Computed values

trigonal PdPtCu (space group P-3m1) was studied in r²SCAN, where its K0 equals 207 GPa.
Within r²SCAN, khatyrkite (copper dialuminide) is found to have a K0 of 115 GPa. As measured, it has a bulk modulus of 113.4 GPa (4.2 K, ultrasonic pulse-echo).
Within r²SCAN, orthorhombic ZnBeS2 (space group Pna21) is found to have a K0 of 87 GPa.
orthorhombic TaVO5 (space group Pnma) was studied in r²SCAN, where its K0 equals 124 GPa.
marcasite-type iron diphosphide was studied in r²SCAN, where its K0 equals 188 GPa.
chalcopyrite CuAlS2 (space group I-42d) was studied in r²SCAN, where its K0 equals 88 GPa. In the lab, it shows a bulk modulus of 94 GPa (chalcopyrite).
Within r²SCAN, cubic barium aluminum tantalate (space group Fm-3m) is found to have a K0 of 178 GPa.
Within r²SCAN, tetragonal SrBeS2 (space group I-42d) is found to have a K0 of 60 GPa.